Formula; Symmetry; Case; experimental value; Functional; Result
diamond (C); -; biaxial ε_∥ = -1.6%, (001) plane; unstrained C (Fd-3m): volume = 5.67 Å³/atom (323 K, diffraction); GGA-PBEsol; volume 5.5 Å³/atom
NiCuAl2; P4/mmm, #123; -; -; r²SCAN; phonon-limited resistivity at 300 K 5.6 μΩ cm